Simulation summary

Formula; Space group; Case; Method; Result; experiment
Cu3Pt; P63/mmc; -; DFT (LDA); mean density of states in a window of roughly ±0.2 eV centred on E_F 0.359 states/eV per atom; -
scheelite-type VYO4; I41/a; -; hybrid DFT (HSE06); "computed widest gap in the density of states around E_F 4.401 eV; computed HOMO-LUMO energy gap ΔE_HL 4.401 eV"; VYO4 (I41/amd): optical gap = 4.0 eV (approximate absorption edge)
NaBH4; P42/nmc; point defect Al(B), 1 in 8; DFT (r2SCAN); substitutional energy 1.58 eV; -
YAu6Al; C2/m; neutral Y vacancy, 32-atom cell; DFT (r2SCAN); mean density of states in a window of roughly ±0.4 eV centred on E_F 0.300 states/eV per atom; -
Ni2PtIrSi4; Pm; -; MACE-MPA-0 (machine-learned potential); "G_VRH 75.52 GPa; E_VRH 197.3 GPa; VRH Poisson's ratio 0.306"; -
Ba2SiO4(0 1 0) surface; P21/m; 5.7 Å film; DFT-PBEsol; computed E_g 3.30 eV; -
Ir4Y2GeSi3; P-4m2; neutral point defect Ge(Ir) (site 2 of 3), 30-atom cell; DFT (r2SCAN); mean density of states in a window of roughly ±0.4 eV centred on E_F 0.432 states/eV per atom; -
Sr2Pt4Zn3Al; P-4m2; -; DFT (r2SCAN); mean density of states in a window of roughly ±0.4 eV centred on E_F 0.316 states/eV per atom; -
AlB2-type MnB2; P6/mmm; -; DFT-PBEsol; "mean density of states in a window of roughly ±0.4 eV centred on E_F 0.268 states/eV per atom; largest on-site spin moment 2.150 Bohr magnetons"; ordered moment = 2.6 μB (powder, for Mn, neutron diffraction)
ZrS2IBr; P-1; atomically thin sheet, 2 layers; r²SCAN+D3(BJ); conduction band minimum below the vacuum level 4.57 eV; -
HgTe; P3221; Ge substituting for Te, 8.33% Ge; B3LYP; computed HOMO-LUMO energy gap ΔE_HL 0.883 eV; -
PdNb6Ta5; Immm; neutral point defect V(Ta) (site 2 of 3), 24-atom cell, from the pure elements; r²SCAN+D3(BJ); energy of formation 2.57 eV; -